Computed values

Measurements on unstrained PdSi (Pnma) find a volume of 14.65 Å³/atom (diffraction). orthorhombic PdSi (-3.6% axial strain in the [001] direction) was studied in PET-OMat-S (machine-learned potential), where its cell volume per atom equals 15.0 Å³/atom.

Experiment gives TiN (Fm-3m) a volume of 9.51 Å³/atom (diffraction). rock-salt TiN was studied in DFT-r2SCAN, where its cell volume per atom equals 9.5 Å³/atom.

Within r2SCAN+rVV10, PoCl in C2/m, No. 12 (+0.75% (001) biaxial strain) is found to have a cell volume per atom of 30.9 Å³/atom.

RbCuS in I4/mmm, No. 139 (input structure in space group I4/mmm) was studied in DFT-PBEsol, where its cell volume per atom equals 31.9 Å³/atom.

KLiZn3O4 in Cm, No. 8 was studied in DFT-r2SCAN, where its cell volume per atom equals 12.2 Å³/atom.

MgHgGe2As4 in I-4, No. 82 (+2.4% axial strain in the [001] direction) was studied in DFT-HSE06, where its cell volume per atom equals 25.2 Å³/atom.

Within DFT-PBEsol, LaGaAl in P63/mmc is found to have a cell volume per atom of 23.8 Å³/atom.

La2Sc in Cmcm, No. 63 was studied in DFT (LDA), where its cell volume per atom equals 29.2 Å³/atom.

Within rev-vdW-DF2, TiTaMnNi in F-43m, No. 216 (+1% (001) biaxial strain) is found to have a cell volume per atom of 13.8 Å³/atom.

Lu4Se3O4 in Amm2, No. 38 was studied in r2SCAN+D3(BJ)-ATM, where its cell volume per atom equals 16.9 Å³/atom.

ZnAl2ZrN4 in Pm was studied in DFT-PBEsol, where its cell volume per atom equals 11.9 Å³/atom.

rhombohedral CsGeCl3 in R3m was studied in WC, where its cell volume per atom equals 28.8 Å³/atom.